Simulation summary

WC run on BAl4Sb3As2 [R3m] finished: calculated band gap E_g = 0.0 eV
r2SCAN+D3(BJ) run on InSiTe3 [R-3] finished: calculated band gap E_g = 1.0 eV
HSE run on CaNiZnAl2 [I4mm], keeping the SrNiZnAl2 lattice finished: calculated band gap E_g = 0.0 eV
HISS run on CoCu2Sn2 [P3m1], at 16 GPa finished: calculated band gap E_g = 0.0 eV
MS2 run on GaAl2N3 [P-3m1], at 6 GPa finished: calculated band gap E_g = 3.5 eV [expt.: GaAl2N3 (alloy, P63mc): band gap = 4.87 eV (film, optical transmittance and reflectance)]
vdW-DF-cx run on In2GaAlP4 [Pm], -3% uniaxial strain along [010] finished: calculated band gap E_g = 0.8 eV [expt.: unstrained Al0.25Ga0.25In0.5P (alloy, F-43m): band gap = 2.25 eV (disordered alloy, at direct-indirect crossover composition)]
HSE run on Y2VAsO8 [I-4m2] finished: calculated band gap E_g = 5.0 eV
LDA run on GeSi2 [P-3m1], -1.5% equibiaxial strain in (0001) finished: calculated band gap E_g = 0.3 eV
LDA run on TiTaAlC [P-3m1] finished: calculated band gap E_g = 0.0 eV
LDA run on magnesium silicide [Fm-3m] (remark: doubtful: the gap is so narrow that the bands may be crossed or inverted) finished: calculated band gap E_g = 0.1 eV [expt.: band gap = 0.77 eV (cubic)]
HSE run on BaSr2Cu3O6 [C2/m] finished: calculated band gap E_g = 0.0 eV
HSE run on LaNi4Ag [F-43m] finished: calculated band gap E_g = 0.0 eV